First-principles data

NaOsO3 (Pnma) by r2SCAN meta-GGA => enthalpy of formation -1.44 eV per atom
Sr2Cu2O5 (Pbam) by r2SCAN meta-GGA => enthalpy of formation -1.76 eV per atom
tetragonal MnKP (P4/nmm, No. 129) by r2SCAN meta-GGA => enthalpy of formation -0.70 eV per atom
tetragonal RhNiP (P4/nmm, No. 129) by r2SCAN meta-GGA => enthalpy of formation -0.71 eV per atom
triclinic GaPSeS<sub>3</sub> (P1, No. 1) by r2SCAN meta-GGA => enthalpy of formation -0.47 eV per atom
orthorhombic BaRbPO<sub>4</sub> (Pnma, No. 62) by r2SCAN meta-GGA => enthalpy of formation -2.88 eV per atom
rhombohedral SrNa<sub>4</sub>Si<sub>3</sub>O<sub>9</sub> (R32, No. 155) by r2SCAN meta-GGA => enthalpy of formation -2.73 eV per atom
monoclinic ordered FeSe<sub>0.5</sub>S<sub>1.5</sub> (Pm, No. 6) by r2SCAN meta-GGA => enthalpy of formation -0.44 eV per atom
orthorhombic Sc<sub>3</sub>P<sub>2</sub> (Pnma, No. 62) by r2SCAN meta-GGA => enthalpy of formation -1.41 eV per atom
cubic Zn<sub>2</sub>Ag<sub>2</sub>F<sub>7</sub> (Fd-3m, No. 227) by r2SCAN meta-GGA => enthalpy of formation -1.98 eV per atom
monoclinic ZrCu<sub>2</sub>Na<sub>2</sub>S<sub>4</sub> (C2/m, No. 12) by r2SCAN meta-GGA => enthalpy of formation -1.23 eV per atom
monoclinic YLiO<sub>2</sub> (P2<sub>1</sub>/c, No. 14) by r2SCAN meta-GGA => enthalpy of formation -3.16 eV per atom
monoclinic V<sub>4</sub>Ga<sub>2</sub>O<sub>9</sub> (C2/c, No. 15) by r2SCAN+U => enthalpy of formation -2.38 eV per atom
tetragonal CuN<sub>3</sub> (I4<sub>1</sub>/amd, No. 141) by r2SCAN+rVV10 => enthalpy of formation 0.56 eV per atom; vs experiment: formation enthalpy 281 kJ/mol
orthorhombic GaCuTeS (I2<sub>1</sub>2<sub>1</sub>2<sub>1</sub>, No. 24) by r2SCAN meta-GGA => enthalpy of formation -0.46 eV per atom
AlTa2O6 (P42/mnm) by r2SCAN meta-GGA => enthalpy of formation -3.07 eV per atom